DFT results

When NaClO₄·H₂O in No. 15 is calculated with an optimally tuned hybrid, the computed band gap is 10.9 eV.
We ran r2SCAN+U on Sr₂FeCrO₆ in No. 107 and found that its atomic volume is 12 Å³ per atom.
We ran r2SCAN meta-GGA on K₂CdSn in No. 194 and found that its incompressibility is 15 GPa.
When LaBS3 (Pna21) is measured, the band gap is 3.18 eV. When LaBS₃ in No. 33 is calculated with DFT (PBE), the computed band gap is 2.4 eV.
When Gd₂ScAs₂ in No. 127 is calculated with DFT (PBE), the maximum atomic magnetic moment μ_max is 7.02 μ_B, the μ_0M_s is 0.00 T, the magnitude of the spin polarisation P at the Fermi energy is 0.0 % and the E(lowest non-FM order) − E(FM) is -17 meV per magnetic atom.
We ran r2SCAN meta-GGA on LiBaInSb₂ in No. 10 (spin-unpolarized) and found that its computed minimum direct band gap is 0.28 eV.
We ran r2SCAN+rVV10 on Pb₂(C₂O₄)Cl₂ in No. 12 and found that its volumetric mass density is 5.93 g/cm³, its formation energy with respect to competing phases is 43 meV per atom and its crystal binding energy relative to isolated atoms is 4.94 eV/atom.
When Ta6Si2B in Amm2 is calculated with DFT (PBE), the computed band gap is 0.0 eV.